When Cd$_2$SiO$_4$ (Fddd, No. 70) is calculated with rev-vdW-DF2, the bulk modulus B is 120 GPa. When it is measured, the bulk modulus is 119.5 GPa (by diffraction, on a single crystal).
When Ag$_2$WO$_4$ (Pnn2, No. 34) is calculated with B3LYP, the calculated minimum direct band gap is 3.58 eV. When Ag2WO4 (Pnn2) is measured, the optical gap is 3.22 eV (at an unstated temperature, on a commercial sample).
When hexagonal close-packed Y is calculated with r²SCAN+rVV10, the atomisation energy per atom is 4.34 eV per atom. In experiments on Y (P63/mmc), the cohesive energy is 424.7 kJ/mol (sublimation enthalpy at 298 K).
When SmAlO$_3$ (Pnma, No. 62) is calculated with BLYP, the E$_{form}$ is -3.4 eV per atom. In experiments on it, the formation enthalpy is -1790 kJ/mol (perovskite, 298 K).
We ran hybrid DFT (HSE06) on NaCl-type NdN and found that its cell volume per atom is 17 Å³/atom. Measurements on NdN (Fm-3m) find a volume of 16.87 Å³/atom (diffraction).
When CsCl-type TlI (Pm-3m) is calculated with rVV10, the a is 4.241 Å. In experiments on TlI (Pm-3m), a = 4.2 Å (CsCl type, 298 K).
When monoclinic GaTe (C2/m) is calculated with revPBE+D3 (remark: of the electrons alone, at long wavelengths), the n is 3.45 and the optical anisotropy Δn is 0.120.
When rock-salt YbS is calculated with optB88-vdW, the a is 5.565 Å. When it is measured, a = 5.694 Å.
We ran PBE+U on cubic perovskite KNiF$_3$ and found that its a is 4.099 Å. Experimentally, it has a = 4.013 Å (E2_1 (perovskite type)).
We ran DFT-PBEsol on zinc-blende GaSb (F-43m, No. 216) and found that its G (polycrystalline average) is 31.4 GPa, its orientation-averaged Young's modulus is 78.2 GPa, its polycrystalline Poisson's ratio ν is 0.247, its elastic modulus C$_{11}$ is 80.8 GPa, its elastic modulus C$_{12}$ is 37.0 GPa and its elastic modulus C$_{13}$ is 37.0 GPa. Measurements on it find a shear modulus of 35.4 GPa (zincblende, isotropic polycrystal average), a Young's modulus of 88 GPa (zincblende, isotropic polycrystal average), a Poisson's ratio of 0.3 (sphalerite), a C11 of 88.87 GPa (single crystal, 293 K, ultrasonic) and a C12 of 40.4 GPa (single crystal, 298 K, adiabatic).
When Na2SO3 (P-3) is calculated with B3LYP, the E$_{form}$ is -1.8 eV per atom. Measurements on it find a formation enthalpy of -1100.8 kJ/mol (298 K).
We ran revPBE on A15 Zr3Au (Pm-3n) and found that its a is 5.552 Å. As measured, it has a = 5.486 Å (diffraction).
We ran r²SCAN+rVV10 on Zr$_5$Ge$_3$ (P6$_3$/mcm, No. 193) and found that its magnetic moment per atom is 0.0 μB per atom.
When Na3AlF6 (P21/c) is calculated with revPBE, the cell volume per atom is 13 Å³/atom. When Na3AlF6 (P21/c) is measured, the volume is 11.74 Å³/atom (diffraction).
We ran PBE+D3 on CsBi$_3$Se$_5$ (Pnma, No. 62) and found that its E$_{form}$ is -0.6 eV per atom.
When CaTiSiO$_5$ (C2/c, No. 15) is calculated with optB88-vdW, the a is 6.586 Å, the lattice constant b is 8.741 Å, the lattice parameter c is 7.057 Å and the ∠(a, c) is 113.75 deg.
We ran revPBE on zinc-blende GaP and found that its zone-center TO phonon frequency is 339 cm^-1. As measured, it has a zone-centre TO phonon of 367 cm⁻¹ (300 K).
When Pb2VO2(SeO3)2Cl (P21) is calculated with HSEsol, the calculated E$_g$ is 2.5 eV. When Pb2VO2(SeO3)2Cl (monoclinic) is measured, the band gap is 2.41 eV.
When orthorhombic YFeO$_3$ (using the r2SCAN+U-optimized structure) is calculated with HISS, the calculated minimum direct band gap is 4.64 eV. In the lab, it shows a band gap of 2.6 eV (n-type).
When Li2In2GeSe6 (Cc) is calculated with rev-vdW-DF2, the a is 12.797 Å, the lattice constant b is 7.466 Å, the lattice parameter c is 12.763 Å and the ∠(a, c) is 110.22 deg. Experiment gives it a = 12.723, b = 7.453, c = 12.67 Å (single crystal, 296 K, single-crystal diffraction, on the paper's own axes).
We ran B3LYP on CuSO$_4$·5H$_2$O (P-1, No. 2) and found that its E$_{form}$ is -1.1 eV per atom. In experiments on CuSO4·5H2O (P-1), the formation enthalpy is -2279.7 kJ/mol for CuSO4(H2O)5 (chalcanthite, 298 K).
We ran OFR2 on PdPb$_2$ (I4/mcm, No. 140) and found that its cell volume per atom is 23 Å³/atom. Experimentally, PdPb2 (I4/mcm) has a volume of 22.95 Å³/atom (diffraction).
We ran r²SCANh on RuIn$_3$ (P4$_2$/mnm, No. 136) and found that its a is 7.002 Å and its lattice parameter c is 7.270 Å. Measurements on it find a = 7.003, c = 7.247 Å (diffraction).
When FeSi-type CrSi is calculated with B3LYP, the E$_{form}$ is 0.2 eV per atom. In the lab, it shows a formation enthalpy of -53.3 kJ/mol (298 K, Knudsen effusion mass spectrometry).